Computed values

ordered PbSe0.8Te0.2 (space group R-3m) by HISS → calculated E_g (direct) 0.948 eV
Hf2CN (space group P63/mmc) by BEEF-vdW → electronic density of states near the Fermi level (within about 0.2 eV) 0.344 states/eV per atom
TiW2NbC2 (space group Pm), on the lattice of TiTa2NbC2 by PBEsol → electronic density of states near the Fermi level (within about 0.2 eV) 0.376 states/eV per atom, free-carrier plasma energy averaged over all directions 3.812 eV, product of resistivity and electron mean free path, averaged over directions 16.30 10⁻¹⁶ Ω m²
Rb2AsOF5 (space group I4mm), (110) plane strained biaxially by +1% by SevenNet-l3i5 (machine-learned potential) → volume 19.2 Å^3/atom
SrPt4Ag (space group F-43m) by PET-MAD-S 1.6 (machine-learned potential) (remark: without LO-TO splitting) → top zone-centre optical mode 225 cm^-1
PtAg3 (space group Pm-3m) by LDA (remark: without LO-TO splitting) → top zone-centre optical mode 196 cm^-1
Cs2ZnSi (space group Cmcm) by MS-B86bl → volume 40.8 Å^3/atom
Cd3Hg2S4Te (space group Imm2), at a pressure of 1 GPa by r²SCAN50 → calculated energy band gap 2.98 eV
TiMoAl (space group P63/mmc) by PBEsol → volume 15.3 Å^3/atom
Zr4AgGa (space group I422), -0.8% strain applied along the [100] axis by MACE-MPA-0 (machine-learned potential) → strain energy 0.107 meV per atom, axial stress under uniaxial loading (tensile positive) -0.206 GPa
Pt3In (space group P63/mmc) by r2SCAN → volume 16.3 Å^3/atom; vs experiment: Pt3In (Pm-3m): volume = 15.86 Å³/atom (diffraction)
BaSnO2 (space group Pmmn) by WC → direction-averaged hole mass m_h (harmonic mean) 1.689 m₀
SiH3Br (space group Pmn21) by LDA → calculated E_g (direct) 3.807 eV
Mg2ZnCd3Se6 (space group P1) by r2SCAN → volume 26.9 Å^3/atom
GeSe2 (space group I-42d), +3% biaxial strain in the (110) plane, other dimensions held by r2SCAN → calculated energy band gap 2.12 eV; vs experiment: unstrained GeSe2 (amorphous): optical gap = 2.24 eV (298 K, approximate)
CuSnP2 (space group I-42d) by LDA → electronic density of states near the Fermi level (within about 0.2 eV) 0.477 states/eV per atom
ordered Sn0.25Si0.25Ge0.5 (space group Pmc21) by PBEsol → formation energy 0.06 eV atom⁻¹
L10 MnPd (space group P4/mmm) by PBEsol (remark: not the ground state) → net spin moment 2.20 μB/atom
Cr3PtN (space group Pm-3m) by OFR2 (remark: not the ground state; doubtful) → electronic density of states near the Fermi level (within about 0.2 eV) 1.453 states/eV per atom
Cs4BeSb2 (space group R-3m) by DD-RSH-CAM → calculated energy band gap 2.20 eV
HfO2 (space group Pca21), (100) plane strained biaxially by -1% by PBEsol → volume 10.9 Å^3/atom; vs experiment: unstrained HfO2 (P21/c): volume = 11.53 Å³/atom (diffraction)
ordered Mg0.25Cd0.75O (space group Cmmm) by PBEsol → lowest q = 0 optical phonon frequency ν_opt (minus sign if imaginary) 92.08 cm^-1
tetragonal SiS2 (space group I-42d) by MN12-SX → calculated E_g (direct) 4.297 eV
B2NP (space group Pmn21) by rSCAN → volume 8.6 Å^3/atom